Sr₈Ag₂Zn intermetallic (C2/m) | r²SCAN | average volume per atom: 40 Å3/atom
LiAg2SbCl6 (R3) | r²SCAN | average volume per atom: 24 Å3/atom
potassium copper carbide KCuC₂ (P4₂/mmc) | r²SCAN | average volume per atom: 23 Å3/atom; vs experiment: volume 22.92 Å³/atom (diffraction)
Tl2GeCl4F2 (C2/m) | r²SCAN+rVV10 | average volume per atom: 22 Å3/atom
potassium mercury indium bromide KHg₂InBr₈ (P1̄) | r²SCAN+rVV10 | average volume per atom: 32 Å3/atom
lanthanum nickel antimonide La₂NiSb₂ (P6₃/mmc) | r²SCAN+rVV10 | average volume per atom: 28 Å3/atom
indium tin telluride In₃Sn₄Te₈ (C2/m) | r²SCAN+rVV10 | average volume per atom: 31 Å3/atom
barium calcium copper phosphide BaCaCu₂P₂ (P3̄m1) | r²SCAN | average volume per atom: 21 Å3/atom
Ba₄TiBi₄ intermetallic (P4̄3n) | r²SCAN+rVV10 | average volume per atom: 42 Å3/atom
V₃Cr₂ intermetallic (I4/mmm) | r²SCAN | average volume per atom: 13 Å3/atom
beta-divanadium hydride (C2/m) | r²SCAN | average volume per atom: 9 Å3/atom
Ca7VN6 (Pbcn) | r²SCAN | average volume per atom: 16 Å3/atom
CrRh4 (I4/m) | r²SCAN | average volume per atom: 14 Å3/atom
iron iridium gallium silicide Fe₄Ir₂GaSi (P4̄m2) | r²SCAN | average volume per atom: 13 Å3/atom
hafnium(IV) selenite (P2₁/c) | r²SCAN | average volume per atom: 16 Å3/atom
Sc6NiRh (I4/mmm) | r²SCAN | average volume per atom: 21 Å3/atom
YPd₅Al₇ intermetallic (Imm2) | r²SCAN | average volume per atom: 16 Å3/atom
ScMgAg intermetallic (I4mm) | r²SCAN | average volume per atom: 21 Å3/atom
thallium protactinium chloride Tl₆PaCl₁₂ (R3̄) | r²SCAN+rVV10 | average volume per atom: 32 Å3/atom
scandium ruthenium iridium silicide Sc₂RuIr₃Si₄ (P4̄m2) | r²SCAN | average volume per atom: 16 Å3/atom
Mn₂FeRh₉ intermetallic (P4/mmm) | r²SCAN | average volume per atom: 14 Å3/atom
Pd2Au3In3 (P-62m) | r²SCAN | average volume per atom: 18 Å3/atom
strontium indium gallium silicide Sr₃InGaSi₂ (Imm2) | r²SCAN | average volume per atom: 29 Å3/atom
potassium gadolinium iodide K₃GdI₆ (C2) | r²SCAN+rVV10 | average volume per atom: 46 Å3/atom